Simulation summary

- GeGa4Te7 (P-3m1), -1% uniaxial strain along [1-100]: rev-vdW-DF2 volume 26.6 Å³ per atom
- monoclinic Cd5ZnS5Se (P2, No. 3), -3% uniaxial strain along [001]: SevenNet-l3i5 (machine-learned potential) volume 25.5 Å³ per atom
- anatase-type SnO2, -3% uniaxial strain along [110]: PET-OMat-S (machine-learned potential) volume 14.1 Å³ per atom [measured: unstrained SnO2 (P42/mnm): volume = 11.92 Å³/atom (diffraction)]
- tetragonal CaTiO3 perovskite, +1.5% uniaxial strain along [100]: PBEsol volume 11.2 Å³ per atom [measured: unstrained CaTiO3 (I4/mcm): volume = 11.76 Å³/atom (298 K, diffraction)]
- cubic Be4Se3S (P-43m, No. 215), -3% biaxial strain in the (111) plane: GFN1-xTB (tight binding) volume 15.5 Å³ per atom
- trigonal GeBi3SbTe7 (P3m1, No. 156): LDA volume 31.4 Å³ per atom
- Ba2MnMoO6 (I4/mmm): r2SCAN (remark: not the ground state) volume 13.7 Å³ per atom [measured: Ba2MnMoO6 (Fm-3m): volume = 13.62 Å³/atom (diffraction)]
- trigonal Hf5S2Se8 (P-3m1, No. 164): PBE+D3(BJ) volume 23.8 Å³ per atom
- orthorhombic SnGeSi2O8 (Pmmm, No. 47): PBEsol volume 9.3 Å³ per atom
- tetragonal Rh3PtNi2Al6 (P4mm, No. 99), -0.75% biaxial strain in the (001) plane: PBEsol volume 12.9 Å³ per atom
- PbZnSe2 (P3m1): PBEsol volume 29.0 Å³ per atom
- monoclinic PdPtGeSi (Pm, No. 6), -2.4% uniaxial strain along [001]: r2SCAN volume 15.5 Å³ per atom
- Be4TiV (F-43m), +0.8% biaxial strain in the (110) plane: PBEsol volume 10.4 Å³ per atom
- trigonal La2Au2GeIn (P3m1, No. 156): PET-OMat-S (machine-learned potential) volume 25.3 Å³ per atom
- rhombohedral InBSb2 (R3m, No. 160), at 1 GPa: PBEsol volume 25.1 Å³ per atom
- zinc blende SiGe, +1.2% biaxial strain in the (110) plane: PBEsol volume 21.6 Å³ per atom
- MgZnO2 (P4/mmm): PET-OMat-S (machine-learned potential) volume 9.9 Å³ per atom
- GeSi5N8 (I-4), +1.5% uniaxial strain along [110]: GFN1-xTB (tight binding) volume 10.7 Å³ per atom
- Mg3PdNi8 (P-4m2): EAM (force field) volume 14.2 Å³ per atom
- trigonal WTaSe2Te2 (P3m1, No. 156): rev-vdW-DF2 volume 23.7 Å³ per atom
- TiSiN2O (Cc), +1.2% biaxial strain in the (001) plane: PBEsol volume 14.3 Å³ per atom
- tetragonal Au (I4/mmm, No. 139): AM05 volume 17.1 Å³ per atom [measured: Au (Fm-3m): volume = 16.88 Å³/atom (293 K, diffraction)]
- CdMg4O5 (I-4m2), +0.8% biaxial strain in the (001) plane: r2SCAN volume 12.7 Å³ per atom
- cubic Li2AuSn (F-43m, No. 216), -2.4% biaxial strain in the (111) plane: r2SCAN volume 16.4 Å³ per atom [measured: unstrained Li2AuSn (F-43m): volume = 16.68 Å³/atom (diffraction)]
- cubic Sn3SiC4 (P-43m, No. 215): RPBE volume 15.2 Å³ per atom
- orthorhombic B5N2P3 (Imm2, No. 44): PET-OMAD-S (machine-learned potential) volume 9.1 Å³ per atom
- tetragonal NiMnSb (I-4m2, No. 119): PBEsol (remark: not the ground state) volume 16.6 Å³ per atom [measured: NiMnSb (F-43m): volume = 17.35 Å³/atom (diffraction)]
- rock salt PbS: rVV10 volume 27.4 Å³ per atom [measured: volume = 25.91 Å³/atom (150 K, diffraction)]
- cubic Be5Pt (F-43m, No. 216): r2SCAN volume 8.9 Å³ per atom
- Bi2Te2Se (R-3m), -2% biaxial strain in the (0001) plane: GFN1-xTB (tight binding) volume 28.2 Å³ per atom
- AlGaAsP (Pmm2), +1.2% biaxial strain in the (010) plane: PBE volume 22.6 Å³ per atom
- rhombohedral Co3SeSi2S (R3m, No. 160): PBE volume 13.3 Å³ per atom